{"formula": "CsK3Hf4Te8", "sg": "R3m", "xc": "BEEF-vdW", "atomic volume [A^3/atom]": 33.0}
{"formula": "B19 WIr", "experiment": "volume 14.78 Å³/atom (diffraction)", "xc": "DFT (PBEsol)", "atomic volume [A^3/atom]": 14.7}
{"formula": "Ba2PdPtS12", "sg": "P-1", "xc": "DFT (PBEsol)", "atomic volume [A^3/atom]": 28.5}
{"formula": "Mg2Pd5Ag2Au3", "sg": "C2/m", "xc": "EAM (force field)", "atomic volume [A^3/atom]": 16.5}
{"formula": "Ba3IrO6", "sg": "C2/m", "xc": "DFT (PBEsol)", "remark": "not the ground state", "atomic volume [A^3/atom]": 16.4}
{"formula": "Cu2Al2STe3", "sg": "C2", "xc": "MACE-MPA-0 (machine-learned potential)", "atomic volume [A^3/atom]": 25.7}
{"formula": "K5LiSbAs", "sg": "R3m", "xc": "DFT (r2SCAN)", "atomic volume [A^3/atom]": 35.0}
{"formula": "Mg2Rh", "sg": "P-62m", "xc": "PET-OMat-S (machine-learned potential)", "atomic volume [A^3/atom]": 17.2}
{"formula": "HfTi3Co2Au2", "sg": "Cm", "xc": "DFT (r2SCAN)", "atomic volume [A^3/atom]": 15.8}
{"formula": "Ir12Co2Ni", "sg": "I4/m", "xc": "PET-OMat-S (machine-learned potential)", "atomic volume [A^3/atom]": 13.8}
{"formula": "ordered HgS0.5Te0.5", "sg": "Fdd2", "xc": "DFT (PBEsol)", "atomic volume [A^3/atom]": 29.7}
{"formula": "Sn2PtSe2S4", "sg": "Cm", "xc": "HSE06+D3", "atomic volume [A^3/atom]": 23.1}